Within DFT-HSE06, antiperovskite SnCa3O [No. 221] (+0.75% [111] uniaxial strain) is found to have a computed min. direct gap of 0.457 eV, a strain energy of 0.436 meV atom⁻¹ and a σ (uniaxial, tension positive) of 0.973 GPa.
the rubidium scandium telluride RbSc5Te8 [No. 12] (+2% [100] uniaxial strain) was studied in DFT-HSE06, where its computed min. direct gap equals 1.290 eV.
HfCs2Br5I [No. 107] was studied in DFT-HSE06, where its computed min. direct gap equals 3.719 eV and its median of the optical transition energies equals 8.892 eV.
B-Ta2O5 (uniaxially strained by +2.25% along [100], zero transverse strain) was studied in evGW0@r2SCAN, where its computed min. direct gap equals 4.940 eV. In experiments on unstrained Ta2O5 (Amm2), the band gap is 4.0 eV (powder, diffuse reflectance).
Within HSE06+D3, C2H6Cl5SeTa [No. 36] is found to have a computed min. direct gap of 3.315 eV.
cubic antiperovskite Ca3GeO [No. 221] was studied in B3LYP, where its computed min. direct gap equals 1.014 eV and its median of the optical transition energies equals 3.550 eV. As measured, Ca3GeO (Imma) has a band gap of 0.8 eV (powder, diffuse reflectance).
Within PBE0, the barium calcium bismuth fluoride BaCaBiF [No. 129] is found to have a computed min. direct gap of 2.357 eV.
La2Se2HF [No. 187] was studied in DFT (LDA), where its computed min. direct gap equals 1.789 eV.
Within DFT-PBEsol, La2Sc3GaN6 [Pm] is found to have a computed min. direct gap of 0.226 eV.
As2InSe4Cl [No. 12] was studied in r2SCAN0, where its computed min. direct gap equals 2.410 eV.
Sr2CaBi2 intermetallic [No. 36] ((001) plane strained biaxially by +3%) was studied in DFT-HSE06, where its computed min. direct gap equals 0.306 eV.
the lead cadmium zinc selenide PbCdZn2Se4 [No. 156] was studied in DFT-PBEsol, where its computed min. direct gap equals 1.270 eV.
Be4MgSSe4 [No. 160] ((10-10) plane strained biaxially by +2%) was studied in GW (G0W0 from r2SCAN), where its computed min. direct gap equals 4.082 eV.
Within rev-vdW-DF2, Sc3InN4 [C2/c] (+3% biaxial strain in the (001) plane) is found to have a computed min. direct gap of 0.939 eV.
Within DD-r2SCANH, the thallium silver bismuth chloride TlAg2BiCl6 [No. 148] is found to have a computed min. direct gap of 4.976 eV.
Al4In2P3Sb3 [No. 115] (with the lattice vectors of Ga2Al4P3Sb3) was studied in DFT-HSE06, where its computed min. direct gap equals 1.095 eV.
Cd6SnSe5Te2 [No. 160] was studied in DFT-HSE06, where its computed min. direct gap equals 1.229 eV.
Within rSCAN, K6ZnCdH10 [I-42m] (-1% biaxial strain in the (001) plane) is found to have a computed min. direct gap of 4.053 eV.
C4H20B4Cl2N2O6 [No. 2] (+2.4% [010] uniaxial strain) was studied in HSE06+D3, where its computed min. direct gap equals 5.445 eV and its harmonic mean of the directional hole effective masses equals 4.999 m_0.
Within DFT-HSE06, the lithium barium bismuth antimonide Li2Ba2BiSb [No. 74] ((001)-plane biaxial strain: +2%, cell clamped out of plane) is found to have a computed min. direct gap of 0.861 eV, a strain energy of 5.287 meV atom⁻¹ and a ⟨σ∥⟩ (tension positive) of 1.379 GPa.
Within DFT (LDA), the lithium yttrium scandium sulfide Li2YScS4 [No. 10] (with the lattice vectors of Li2YScSe4) is found to have a computed min. direct gap of 1.780 eV.
Within DFT-HSE06, InCdSbSe [No. 160] is found to have a computed min. direct gap of 0.465 eV.
Within DFT-HSE06, ordered Ga0.5Al0.5P0.25As0.75 [No. 156] (+1% [0001] uniaxial strain) is found to have a computed min. direct gap of 1.905 eV, a harmonic mean of the directional hole effective masses of 0.231 m_0, a strain energy of 1.063 meV atom⁻¹ and a σ (uniaxial, tension positive) of 1.524 GPa.
Within MS0, the rhodium bismuth selenide RhBiSe [No. 198] ((111) plane strained biaxially by +2%) is found to have a computed min. direct gap of 0.812 eV.
Within BEEF-vdW, the barium copper selenide BaCu2Se2 [No. 62] ((001) plane strained biaxially by +3%) is found to have a computed min. direct gap of 0.521 eV. In experiments on BaCu2Se2 (Pnma), the optical gap is 1.8 eV (roughly, at room temperature, by optical transmission and diffuse reflectance, on a polycrystal).
Within DFT (LDA), Pb2OF2 [No. 137] (with the lattice vectors of Sn2OF2) is found to have a computed min. direct gap of 2.931 eV.
Within DFT-r2SCAN, ordered W0.5Mo0.5O3 [No. 160] ((0001) plane strained biaxially by -1.5%) is found to have a computed min. direct gap of 2.211 eV.
Within PBEsol+D3(BJ), C14H14Cl2CdN2O [No. 2] is found to have a computed min. direct gap of 2.095 eV.
Within HISS, the tantalum palladium sulfide Ta2PdS6 [No. 12] ((001) plane strained biaxially by +1.5%) is found to have a computed min. direct gap of 1.232 eV.
the gold scandium oxide AuScO2 [No. 166] (with the lattice vectors of AgScO2) was studied in DFT-HSE06, where its computed min. direct gap equals 2.982 eV, its harmonic mean of the directional hole effective masses equals 0.402 m_0, its VRH shear modulus G equals 52.45 GPa, its Young's modulus (Voigt–Reuss–Hill average) equals 140.2 GPa, its elastic constant C11 equals 218.9 GPa and its elastic constant C12 equals 73.60 GPa.
ZnAu2SiS3Te [No. 8] was studied in DFT-HSE06, where its computed min. direct gap equals 1.200 eV.
ordered Be3Cd0.5Hg0.5Se4 [No. 216] was studied in DFT-HSE06, where its computed min. direct gap equals 2.837 eV and its median of the optical transition energies equals 7.054 eV.